Crystal & Symmetry & Theory & V/N [A^3/atom] & measured \\
\hline
orthorhombic Ca3Ni3Al & Cmcm & DFT-r2SCAN & 20 & - \\
rhombohedral ZnAlPSe & R3m & DFT-r2SCAN & 21 & - \\
WC-type HfS & - & DFT-r2SCAN & 17 & - \\
monoclinic InAsTe3 & P21/m & vdW-DF-cx & 29 & - \\
cubic MgTi3N & Pm-3m & DFT-r2SCAN & 15 & - \\
orthorhombic Ta5B6 & Cmmm & DFT-r2SCAN & 11 & volume = 10.61 Å³/atom (diffraction) \\
wurtzite-kesterite Ag2ZnSiS4 & - & DFT-r2SCAN & 21 & - \\
triclinic Fe15O16 & P1 & DFT-HSE06 & 10 & - \\